DFT results

[GGA-PBEsol] YAlCO (R-3m, no. 166), (11-20) surface plane, 8.6-Å-thick slab: ionization potential (IP) = 3.4 eV
[PET-OMat-S (machine-learned potential)] Sc3Zn4Si2 (P-62m, no. 189), (10-10) surface plane, 5.6-Å-thick slab: surface energy per unit area = 1.5 J/m2
[PET-OMat-S (machine-learned potential)] Ca2MgS3 (P-3m1) (remark: without LO-TO splitting): maximum zone-center phonon frequency (no LO-TO splitting) = 336 cm^-1
[GGA-PBEsol] V3WCr (C2/m, no. 12), (110) surface plane, 8.7-Å-thick slab: near-Fermi-level density of states (DOS, window half-width ≈ 0.2 eV) = 1.097 states/eV per atom
[GGA-PBEsol] La5NS4 (I4/mmm, no. 139), (100) surface plane, 8.1-Å-thick slab: E_vac − E_F = 2.7 eV
[GGA-PBEsol] Ta4FeCo (I422, no. 97), (100) surface plane, 12.1-Å-thick slab: near-Fermi-level density of states (DOS, window half-width ≈ 0.2 eV) = 1.104 states/eV per atom
[PBEsol+DMFT] Pd2NiSb6 (P-31m, no. 162), (10-10) surface plane, 5.7-Å-thick slab: maximum long-time d-shell magnetic moment in the paramagnetic phase = 0.042 μB, highest instantaneous on-site magnetic moment of the d electrons = 0.967 μB, mass enhancement factor = 1.024
[SevenNet-0 (machine-learned potential)] PbSnSTe (P1, no. 1), bismuth substitutional on tellurium (next to 2 Pb and 4 Sn), 1/8 substitution: substitutional energy = 0.9 eV
[HISS] chalcopyrite AgAlS2 (I-42d): calculated largest E_g near the Fermi energy = 3.780 eV, calculated gap between the highest occupied and lowest unoccupied levels = 3.780 eV [experimental value: band gap 3.19 eV (the energy of the direct band-edge exciton, at 300 K, by thermoreflectance spectroscopy, on a single crystal)]
[DFT-LDA] CoRhNi4Si6 (I4/mmm, no. 139) (remark: doubtful: it includes the strain energy of another functional's geometry): ΔH_f = -0.5 eV atom⁻¹
[PET-OMat-S+D3(BJ) (machine-learned potential)] gray As (R-3m, no. 166), sheet, 2-layer: energy of cleavage = 0.8 J/m2
[DFT-LDA] WSi2 (Cmcm, no. 63) (remark: doubtful: it includes the strain energy of another functional's geometry): ΔH_f = -0.1 eV atom⁻¹ [experimental value: WSi2 (MoSi2-type, C11b, I4/mmm): formation enthalpy -92 kJ/mol, or -0.318 eV/atom (298 K)]
[r2SCAN meta-GGA] Mg3Y3PtCuAl (P3, no. 143), neutral yttrium self-interstitial, supercell size: 27 atoms: maximum host-atom displacement Δr_max = 0.948 angstrom
[r2SCAN meta-GGA] BaAgVTe3 (P2_1/m, no. 11), (010) surface plane, 8.5-Å-thick slab: magnetic moment per atom = 0.3 μB per atom
[r2SCAN meta-GGA] Cr5Al (P4/mmm), (110) surface, 4.1 Å film (remark: doubtful): surface energy per unit area = 2.2 J/m2
[GGA-PBEsol] BeZnTe2, (010) film, about 8 Å thick ({11-20} on the underlying hexagonal axes), with Se for the outermost Te: ionization potential (IP) = 5.6 eV
[rVV10] Ga8Te4Se3S (P1, no. 1), neutral selenium vacancy (site 3 of 3), supercell size: 32 atoms: avg. 1NN radial relaxation around the defect (+ outward, − inward) = 0.188 angstrom, maximum host-atom displacement Δr_max = 0.545 angstrom
[GGA-PBEsol] Y2Pd3AgAl4 (C222, no. 21), gold substitutional on palladium (4-fold site), 1/9 substitution: substitutional energy = 0.3 eV
[optB88-vdW] Au4Ag3Al (P4/mmm, no. 123), neutral antisite silver on the gold sublattice (13-fold site), 32-site supercell, all Δμ = 0 relative to the elemental phases (remark: doubtful: it includes the strain energy of another functional's geometry): defect formation enthalpy ΔH_f = 0.3 eV
[GGA-PBEsol] Pd2SnP (Pnma, no. 62), (100) surface plane, 13.8-Å-thick slab: E_vac − E_F = 4.4 eV
[r2SCAN meta-GGA] NiCu4Ag2Zn (P4/mmm, no. 123): near-Fermi-level density of states (DOS, window half-width ≈ 0.4 eV) = 0.349 states/eV per atom, ΔH_mix relative to NiCu6Zn (P4/mmm) and NiAg6Zn (P4/mmm) = 66.72 meV per atom
[r2SCAN+D3(BJ)] HfZrTiSnS8 (P2/m, no. 10): onset of the high-absorption region (α ≥ 10/μm) = 1.735 eV, optical reflectivity at a wavelength of 589 nm = 35.71 %, refractive index n (λ = 589 nm) = 3.687, imaginary refractive index (589 nm) = 0.987, refractive index n (λ = 193 nm) = 2.465, imaginary refractive index (193 nm) = 1.992
[SCAN] Ga2AlAs3 (I-4m2, no. 119), tin substitutional on gallium, -1.2% biaxial strain in the (001) plane, 1/10 doping: calculated largest E_g near the Fermi energy = 0.928 eV, calculated gap between the highest occupied and lowest unoccupied levels = 0.000 eV
[HSE06 hybrid DFT] Rb2Na4AsP (Pmm2, no. 25): CBM effective mass = 0.13 mₑ
[mBEEF] TiCoNi2Si2 (P2_1/m, no. 11): near-Fermi-level density of states (DOS, window half-width ≈ 0.4 eV) = 0.625 states/eV per atom
[rev-vdW-DF2] MgSc3Ir2 (P4/mmm, no. 123), (110) surface plane, 8.8-Å-thick slab: E_vac − E_F = 3.9 eV
[HSE06 hybrid DFT] Sr4Rh2Au2CN (I4/mmm, no. 139): near-Fermi-level density of states (DOS, window half-width ≈ 0.4 eV) = 0.259 states/eV per atom, Voigt–Reuss–Hill shear modulus = 34.82 GPa, VRH-averaged elastic modulus E = 89.22 GPa, maximum zone-centre vibrational frequency of the computational cell = 858.0 cm^-1, ΔH_mix relative to Sr2RhAuN (P4/mmm) and Sr2RhAuC (P4/mmm) = -38.41 meV per atom, isotropic Poisson ratio (VRH) = 0.281
[HSE06 hybrid DFT] L12 AuCu3 (Pm-3m, no. 221), beryllium substitutional on gold, 1/8 substitution (remark: doubtful): near-Fermi-level density of states (DOS, window half-width ≈ 0.4 eV) = 0.238 states/eV per atom
[HSEsol] Hf3Mn2Pd (P4/mmm, no. 123), (110) surface plane, 4.5-Å-thick slab: near-Fermi-level density of states (DOS, window half-width ≈ 0.2 eV) = 0.425 states/eV per atom, spin polarization around the Fermi energy = 22.04 %, largest atomic spin magnetic moment = 3.752 μB
[r2SCAN+D3(BJ)-ATM] Au5AgGa2 (I4/mcm, no. 140), copper substitutional on silver, 1/4 substitution: substitutional energy = 0.1 eV
[DFT-LDA] HfPdIn (P-62m, no. 189), (10-10) surface plane, 19.7-Å-thick slab (remark: doubtful: it includes the strain energy of another functional's geometry): surface energy per unit area = 2.1 J/m2
[r2SCAN meta-GGA] Zr2Nb2CN3 (R3m, no. 160), (11-20) surface plane, 6.4-Å-thick slab: E_vac − E_F = 3.2 eV